First-principles data

formula  symmetry  system  method  remark  result  expt.
stannite Cu2ZnGeSe4  I-42m  -  r²SCAN  -  volume 21.8 Å³ per atom  volume 21.73 Å³/atom (diffraction)
Cr0.062Mo0.938Te2  P63/mmc  configurationally random alloy  r2SCAN+rVV10  -  formation energy -0.29 eV per atom  -
triclinic Al2Cs2O9P2  P-1  (1-11) face, O termination above O and AlO, from the bulk band edges  r²SCAN  -  electron affinity 1.82 eV  -
alpha-Al2O3  R-3c  C on Al's site next to a vacancy of Al  r²SCAN  -  transition level above valence band (+3/+2) -0.43 eV; transition level above valence band (+2/+1) 0.11 eV; transition level above valence band (+1/0) 0.42 eV; transition level above valence band (0/-1) 0.81 eV; transition level above valence band (-1/-2) 1.17 eV  -
monoclinic BS3Tl3  P21/m  beryllium-for-boron substitution (Be_B), growth conditions giving the lowest defect formation energy  r2SCAN with HSE06 band edges  further charges may be stable  formation energy with Fermi level at valence band top (charge +1) 1.00 eV; formation energy with Fermi level at valence band top (charge -1) 1.24 eV  -
BaY2Si2O7F2  P-1  F vacancy, site 2i at 0.35 0.48 0.07  DD-RSH-CAM  further charges may be stable  transition level above valence band (+1/0) 7.08 eV; transition level below conduction band (+1/0) 1.96 eV; transition level above valence band (0/-1) 7.64 eV; transition level below conduction band (0/-1) 1.40 eV  -
Heusler Co2MnGa  Fm-3m  dilute Si solute  r²SCAN  it replaces Ga  heat of solution at saturation -0.06 eV; change of volume -3.0 Å³ per solute atom  -
K2HgO2  I4/mmm  (101) surface, ending in K over O  r²SCAN  -  filled surface states above valence top 0.19 eV; tensile surface stress averaged over directions -0.1 N/m  -
rhombohedral ordered LiTa0.125Nb0.875O3  R3  tantalum-on-niobium antisite (Ta_Nb), site 9b, x/a = 0.0, y/b = 0.5, z/c = 0.28  r2SCAN with HSE06 band edges  further charges may be stable; Its formation energy is below zero at every Fermi level, so either the crystal takes up this defect in bulk, or a competing phase that would limit it isn't listed  zero phonon line (electron capture at charge +4) 4.00 eV; relaxation energy (electron capture at charge +4) 3.02 eV; mean phonon energy (electron capture at charge +4) 26 meV; lower bound on the Huang Rhys factor (electron capture at charge +4) 114.4; classical barrier to nonradiative capture (electron capture at charge +4) 0.08 eV; emission peak if radiative (electron capture at charge +4) 0.98 eV  -
Ca2SiB2O7  P-421m  O vacancy, site 8f at 0.08 0.18 0.81  r2SCAN with HSE06 band edges  further charges may be stable  emission width at 300 K (hole capture at charge -1) 0.92 eV  -
cubic Ge  Fd-3m  diffusion of interstitial gallium, diamond-cubic, singly positive  HSE06  -  migration barrier (in all three dimensions) 1.23 eV  -
2H-MoS2  -  vacancy on the molybdenum sublattice (V_Mo)  r2SCAN+rVV10 with HSE06 band edges  -  unpaired electrons (charge 0) 0.00; unpaired electrons (charge -1) 1; unpaired electrons (charge -2) 2; unpaired electrons (charge -3) 1  -
wurtzite ZnTe  P63mc  Co on Zn's site, in the growth that favours it most  r2SCAN+rVV10 with HSE06 band edges  -  formation energy with Fermi level at valence band top (charge 0) 0.41 eV; formation energy with Fermi level at valence band top (charge -1) 1.76 eV; formation energy with Fermi level at valence band top (charge -2) 4.72 eV  -
trigonal Ge3N4  P31c  aluminum-for-germanium substitution (Al_Ge), 6c position, (x, y, z) = (0.09, 0.83, 0.3)  r2SCAN with HSE06 band edges  further charges may be stable  unpaired electrons (charge 0) 1; unpaired electrons (charge -1) 0.00  -
BeO  P42/mnm  F on O's site, in the growth that favours it most  r2SCAN with HSE06 band edges  -  formation energy with Fermi level in mid gap 0.51 eV  -
tetragonal Al8Cr4Nd  I4/mmm  (110) face, 2 Al termination above 2 Al and 2 Cr  r²SCAN  -  work function 4.14 eV  -
rhombohedral C2MgMnO6  R-3  (01-12) face, a half-occupied layer of O termination above a half-occupied layer of C2O2, a half-occupied layer of O and MgMn, from the bulk band edges  HSE06  -  ionization potential 7.95 eV  -
Co(BF4)F  C2/c  (100) surface, ending in F over F and CoBF  r2SCAN+U  -  moment within spheres of topmost atoms (Co) 2.57 μB  -
chalcopyrite CuInSe2  I-42d  fluorine-for-selenium substitution (F_Se)  HSE06  further charges may be stable  transition level above valence band (+1/0) 0.86 eV; transition level below conduction band (+1/0) 0.00 eV  -
orthorhombic AgBaLaSSe2  Cmcm  vacancy on the silver sublattice (V_Ag), growth conditions giving the lowest defect formation energy  r2SCAN+rVV10 with HSE06 band edges  further charges may be stable  formation energy with Fermi level at valence band top (charge +1) 0.57 eV; formation energy with Fermi level at valence band top (charge -1) 1.42 eV  -
tetragonal CaO3Ti  -  (100) face, O termination above CaTiO, from the bulk band edges  HSE06  -  electron affinity 3.44 eV  -
Tm(NO3)3  P21/c  (101) surface, ending in O (out of NO3) over O (out of NO), half a plane of O, N (out of NO), TmO, NO2 (out of NO3) and NO2  r2SCAN+rVV10  -  outer atoms move out from slab middle (O) -0.03 Å  -
trigonal I3Sb  -  oxygen-for-iodine substitution (O_I), chemical potentials set by the host's decomposition products  r2SCAN+rVV10 with HSE06 band edges  further charges may be stable  formation energy with Fermi level at valence band top (charge -1) 1.95 eV  -
BaZr4(PO4)6  R-3  O vacancy, site 18f at -0.02 0.18 0.8  DD-RSH-CAM  -  transition level above valence band (+2/0) 4.56 eV; transition level below conduction band (+2/0) 4.48 eV; transition level above valence band (0/-1) 7.30 eV; transition level below conduction band (0/-1) 1.74 eV  -